Pb2ZrSnO6 (Amm2), +2% biaxial strain in the (001) plane by MACE-MPA-0 (machine-learned potential) → volume 15 Å³/atom
CdZn4S5 (I-4m2), +1% biaxial strain in the (110) plane by GGA-PBE → directionally averaged hole effective mass (harmonic mean) 0.356 m₀, strain energy Es 0.912 meV per atom, average in-plane normal stress (+ tensile, − compressive) 0.767 GPa
cinnabar (HgS) (P3₂21) by GW (G₀W₀@PBE) → theoretical lowest direct band-gap energy E_dir 1.755 eV [measured: band gap = 2.0 eV]
Mn₃Nb₇Si₈ (Cmmm) by GGA-PBE → volume 15 Å³/atom
WHfC₂ (P4/mmm), on the lattice of HfTaC2 by GGA-PBEsol → C13 97.49 GPa, C33 626.4 GPa, C44 172.1 GPa, VRH Poisson's ratio 0.214, isotropic aggregate VP 6.137 km/s, polycrystalline shear wave velocity 3.701 km/s
ordered PtGe₀.₄Si₀.₆ (C2/m) by GGA-PBEsol → volume 16 Å³/atom
WSnO₅ (Pmn2₁), -1.2% uniaxial strain along [001] by GGA-PBE → directionally averaged hole effective mass (harmonic mean) 2.742 m₀
LiAsO₃ (R3̄c), +0.5% biaxial strain in the (0001) plane by GGA-PBEsol → volume 11 Å³/atom [measured: unstrained LiAsO3 (R-3): volume = 9.48 Å³/atom (diffraction)]
Mn₂Rb₄Cs₂O₅ (C2/m) by PBE+U → heat of formation -1.5 eV atom⁻¹
SnPbO₂ (P4mm), +3.6% biaxial strain in the (001) plane, other dimensions held by rev-vdW-DF2 → theoretical bandgap energy 1.2 eV
ordered W₀.₅Mo₀.₅SSe (P6̄m2), +1% biaxial strain in the (0001) plane, other dimensions held by PBE+D3(BJ) → lowest ω_opt(Γ) (< 0 if imaginary) 30.69 cm-1
Co3Pt2Ni3 (Pm) by GGA-PBEsol → net magnetic moment μ 1.0 μB/atom